According to linear response in PBEsol, YbCuSb2 (P4/nmm) has an electron-phonon coupling parameter λ_el-ph of 0.27.
According to linear response in PBEsol, hexagonal La2Ga2Te (P63/mmc) has an electron-phonon coupling parameter λ_el-ph of 0.15.
At the linear response in PBEsol level, trigonal Th2Ag2TlPb (P3m1) shows an electron-phonon coupling parameter λ_el-ph of 0.40.
According to linear response in PBEsol, cubic LuGa3 (Pm-3m) has an electron-phonon coupling parameter λ_el-ph of 0.54. In experiments on LuGa3 (Pm-3m), the electron–phonon coupling constant is 0.55 (cubic AuCu3-type, single crystal, by McMillan's formula, specific heat with McMillan inversion).
According to linear response in r2SCAN, orthorhombic Zr2TiMoGa2 (Immm) has an electron-phonon coupling parameter λ_el-ph of 0.47.
According to linear response in PBEsol, ZrNb6 (I4/mmm) has an electron-phonon coupling parameter λ_el-ph of 1.72. Experiment gives ZrNb6 (alloy, Im-3m) an electron–phonon coupling constant of 0.92 (by McMillan's formula, McMillan formula from Tc and the Debye temperature).
At the linear response in PBEsol level, cubic niobium monoxide (Pm-3m) shows an electron-phonon coupling parameter λ_el-ph of 0.47.
According to linear response in PBEsol, ScMo2GaB4 (P-6m2) has an electron-phonon coupling parameter λ_el-ph of 0.25.
According to linear response in PBEsol, LuZrRh2 (Fm-3m) has an electron-phonon coupling parameter λ_el-ph of 0.63.
At the linear response in PBEsol level, rhombohedral La2PI (R-3m) shows an electron-phonon coupling parameter λ_el-ph of 0.26.
At the linear response in PBEsol level, tetragonal KSrPd2H4 (P4/mmm) shows an electron-phonon coupling parameter λ_el-ph of 0.30.
At the linear response in PBEsol level, tetragonal NaSrPt2H6 (P4/mmm) shows an electron-phonon coupling parameter λ_el-ph of 0.39.